1T-TiTe2 was studied in LDA, where its volume per atom equals 24.3 Å3/atom. In the lab, it shows a volume of 26.76 Å³/atom (diffraction).
Y2Mn12As7 (P-3) was studied in GGA-PBE, where its largest local magnetic moment (spin contribution) equals 2.790 Bohr magnetons.